Calculated properties

Formula, Symmetry, Functional, Volume [Å³ per atom], experiment
Mo, -, PBE+D3, 15.3, volume 15.57 Å³/atom (diffraction)
β-Ga2Se3, Cc, PBEsol, 24.4, volume 24.56 Å³/atom (diffraction)